formula	symmetry	case	method	remark	result	experiment
CuPbGeAs3	P1	-	HSE06	-	energy of mixing from CuGe2As3 and CuPb2As3 in the Cc structure 7.330 meV/atom	-
LaZn₄In	Cmmm	-	SOGGA	-	density of states within about 0.2 eV of the Fermi level 0.324 states/eV per atom	-
SiAsH	R3m	-	OFR2	-	theoretical smallest direct gap 2.809 eV	-
K₂AuCuSe₂	C2/m	-	LDA	doubtful	mean electronic relative permittivity 6.048; long-wavelength refractive index (mean over directions) 2.459	-
CsCdP	P6₃/mmc	-	PET-OMAD-S (machine-learned potential)	-	shear modulus (Hill average) 15.48 GPa; Young's modulus (Hill average) 38.81 GPa; elastic constant C11 64.19 GPa; elastic constant C12 28.54 GPa; elastic constant C13 10.45 GPa; elastic constant C33 31.48 GPa	-
LiO	P-6m2	-	PBEsol+D3(BJ)	-	theoretical band gap 1.50 eV	LiO (P63/mmc): optical gap 3.0 eV (powder, 295 K, UV/Vis diffuse reflectance)
SrMg₂PtGe	I4mm	-	PBEsol	-	formation energy -0.63 eV/atom	-
TaIrRuAl	R3m	-	N12	-	volume 14.6 Å³/atom	-
ordered In₀.₈Ga₀.₂P₀.₆As₀.₄	R3m	-1.5% uniaxial strain along [11-20]	r2SCAN	-	lattice constant c 51.39 Å; density 5.019 g/cm³; mean distance to the nearest neighbour 2.525 Å; shortest distance from Ga to its first shell of neighbours 2.447 Å; longest distance from Ga to its first shell of neighbours 2.510 Å; mean transverse strain 0.392 %	-
V6RhCo	Pm-3	-	PBEsol	-	electron-phonon coupling constant λ 0.337; electrons' mean free path at 300 K 4.382 nm	-
TaFeNiGa	I-4m2	-	HISS	-	density of states within about 0.4 eV of the Fermi level 0.182 states/eV per atom; spin polarisation near the Fermi level 43.38 %; largest spin moment on one atom 1.838 μB	-
La₃AlO	Pm-3m	-	HSE06	doubtful: it includes the strain energy of another functional's geometry	formation energy -1.44 eV/atom	-
Zr₃PtNi₂Zn₃	P-62m	-	HSE06	-	density of states within about 0.2 eV of the Fermi level 0.520 states/eV per atom	-
Mg₂BiAsP₂	P1	-	TPSS	-	formation energy -0.31 eV/atom	-
KAgZn₃O₄	Cm	+1.6% biaxial strain in the (010) plane	HSE06	-	volume 14.0 Å³/atom	-
MnCo₂Sn₄	R-3m	-	r2SCAN	-	density 9.142 g/cm³; mean distance to the nearest neighbour 2.621 Å; lattice constant a 4.409 Å; lattice constant c 20.97 Å; mean distance from the Sn site to its first shell of neighbours 2.849 Å	-
ordered Zr₀.₂₅Hf₀.₇₅C	Cmmm	-	HSE06	-	volume 12.6 Å³/atom	-
SrAg2Se2	I4/mmm	-	PBEsol	-	volume 22.5 Å³/atom	-
Zn6Te5O	P31m	-	r2SCAN	-	density 5.805 g/cm³; mean distance to the nearest neighbour 2.359 Å; lattice constant a 7.157 Å; lattice constant c 6.747 Å; mean distance from O to its 4 nearest neighbours 2.034 Å; mean distance from Te to its 4 nearest neighbours 2.655 Å	-
CaCo2SiSn	I4mm	-	MACE-MPA-0 (machine-learned potential)	-	lowest optical phonon at the zone centre (negative if imaginary) 127.2 cm⁻¹	-
ordered Ga₀.₅Al₀.₅P₀.₂₅Sb₀.₇₅	P3m1	on the lattice of Ga2Al2PAs3	r2SCAN	-	mean distance to the nearest neighbour 2.402 Å; mean distance from the Sb site to its 4 nearest neighbours 2.477 Å	-
Ca₆AgAuAl₄	I4/mmm	on the lattice of Ca6AgAuIn4	r2SCAN	-	density of states within about 0.4 eV of the Fermi level 0.524 states/eV per atom	-
Sr₃Sc₂O₅Te	P4/mmm	-	LDA	-	mean electronic relative permittivity 5.274; long-wavelength refractive index (mean over directions) 2.296; birefringence (extraordinary less ordinary index) -0.036	-
Cd₂AsI	I-42d	-	r2SCAN+D3(BJ)	doubtful: it includes the strain energy of another functional's geometry	formation energy -0.44 eV/atom	-
InGaS₂Se	Cm	+1.5% biaxial strain in the (001) plane	r2SCAN	-	theoretical smallest direct gap 0.912 eV	-
Mo6B3C	Amm2	-1.5% biaxial strain in the (001) plane, other dimensions held	PBEsol	-	lowest optical phonon at the zone centre (negative if imaginary) 141.2 cm⁻¹	-
Sr2SnO4	Cmce	-	r2SCAN	-	lowest optical phonon at the zone centre (negative if imaginary) 17.49 cm⁻¹	-
TaNbFe	Imma	-	r2SCAN	-	volume 15.5 Å³/atom	-
NiP	Cmcm	on the lattice of MoP	r2SCAN+SOC	-	density of states within about 0.2 eV of the Fermi level 0.482 states/eV per atom; mean Fermi velocity 5.203 10⁵ m/s	-
γ′-GaSe	R-3m	-	HSE06+D3(BJ)	-	theoretical band gap 1.73 eV	GaSe (hexagonal): band gap 2.03 eV (298 K)
Ga₂Al₄N₅P	P3m1	+0.75% biaxial strain in the (11-20) plane	r2SCAN	-	strain normal to the (11-20) plane -0.460 %	-
PtAl₅	P-3m1	-	r2SCAN+SOC	-	density of states within about 0.2 eV of the Fermi level 0.361 states/eV per atom	-